Simulation summary

DFT (r2SCAN) predicts that Be71Cd (P-62m) has a volume of 8.1 Å³ per atom. Experimentally, Bi2CuKS4 (Cmc21) has a volume of 24.71 Å³/atom (diffraction). DFT-PBEsol gives Bi<sub>2</sub>CuKS<sub>4</sub> (P2/m, #10) a volume of 24.1 Å³ per atom. When ScOF (P21/c) is measured, the volume is 11.46 Å³/atom (diffraction). DFT (r2SCAN) predicts that monoclinic ScOF (P21/c) has a volume of 11.4 Å³ per atom. optB86b-vdW predicts that NbS<sub>2</sub> (P-6m2, #187) has a volume of 20.8 Å³ per atom.